Simulation summary

RbTl₂PuI₆ [R3] by r²SCAN+U → minimum Pu–I interatomic distance 3.12 Å, minimum Tl–I interatomic distance 3.47 Å, minimum Rb–I interatomic distance 3.60 Å
Li₂SrGeS₄ [I-42m] by HSE → calculated smallest direct gap 3.24 eV, calculated band-gap energy (incl. SOC) 3.24 eV [experiment: optical gap = 3.75 eV (at an unstated temperature, from the absorption edge), band gap = 3.75 eV (powder, optical absorption edge)]
AgPd6Se8 [R-3] by r²SCAN → average Ag Bader charge 0.41 e, average Pd Bader charge 0.22 e, average Se Bader charge -0.22 e
Na₃RhH₄ [Cmcm] by r²SCAN → VB1–VB2 splitting 0.00 eV
CaRu4P3 [P4/mmm] by r²SCAN → electric field gradient Vzz at Ca -2.34 ×10²¹ V/m², Ca-site field-gradient asymmetry parameter 0.00, absolute value of the nuclear quadrupole coupling constant of calcium 2.31 MHz, max. NQR freq. (Ca) 0.496 MHz, electric field gradient Vzz at Ru 2.60 ×10²¹ V/m², Ru-site field-gradient asymmetry parameter 0.45
Mn(N2H5)2(SO4)2 [P-1] by r²SCAN+U+rVV10 → linear pressure coefficient of Eg -15.1 meV/GPa, calculated bandgap volume deformation potential αV 0.60 eV, calculated logarithmic volume derivative of the minimum direct bandgap 0.54 eV, logarithmic volume derivative of the magnetic moment 0.01, bulk modulus under hydrostatic loading 39.9 GPa
CsInNpSe₃ [P2₁/m] by r²SCAN+rVV10 → absolute value of the nuclear quadrupole coupling constant of indium 133 MHz, max. NQR freq. (In) 21.9 MHz
Rb₃SrCu₂Cl₉ [P-3m1] by r²SCAN+rVV10 shifted to the HSE06 gap → no(589 nm) 1.46, real part of the refractive index for E ∥ c at 589 nm 2.62
Sc₄GaSnN₂ [P-6m2] by r²SCAN → volume-normalised absorption cross-section of a small spherical particle in water over 400–700 nm 20 μm²/μm³, volume-normalised absorption cross-section of a small spherical particle in water over 700–1350 nm 5.0 μm²/μm³
SrAlVO₅ [C2/c] by r²SCAN → ΔE_hull 72 meV per atom, E_coh 6.08 eV atom⁻¹, D_calc 4.16 g/cm^3
CrNi₄Cu [P4/mmm] by r²SCAN → distance between nearest nickel atoms 2.45 Å, distance between nearest chromium atoms 2.49 Å, distance between nearest copper atoms 2.49 Å
Ag₂GeTe₃ [Cmc2₁] by r²SCAN+rVV10 → B/G 3.41, longitudinal speed of sound 3.26 km s⁻¹, transverse speed of sound 1.50 km s⁻¹, vm 1.69 km s⁻¹, Debye temperature 160 K, lower limit of lattice thermal conductivity 0.35 W/m-K
Rb₅PdO₂I [P4/mmm] by r²SCAN+rVV10 shifted to the HSE06 gap → refractive index in the long-wavelength limit 1.90, electronic dielectric constant 3.59, n at 589 nm 2.05, Δn(λ → ∞) 0.046, Δn(589 nm) 0.290, E_onset (direct absorption, α = 1/μm) 1.66 eV
LaPd10Cu2 [Fmmm] by r²SCAN → mean Bader basin volume V_Bader of La 19.8 Å^3, mean Bader basin volume V_Bader of Pd 16.4 Å^3, mean Bader basin volume V_Bader of Cu 11.5 Å^3
LaNiN₃ [C2/m] by HSE → calculated smallest direct gap 1.50 eV, calculated band-gap energy (incl. SOC) 1.09 eV
C₂H₁₈CdN₂O₁₂S₂ [P-1] by r²SCAN+rVV10 → mean Bader basin volume V_Bader of N 12.8 Å^3, mean Bader basin volume V_Bader of H 2.8 Å^3, mean Bader basin volume V_Bader of Cd 14.7 Å^3, mean Bader basin volume V_Bader of C 7.9 Å^3, mean Bader basin volume V_Bader of S 3.6 Å^3, mean Bader basin volume V_Bader of O 16.9 Å^3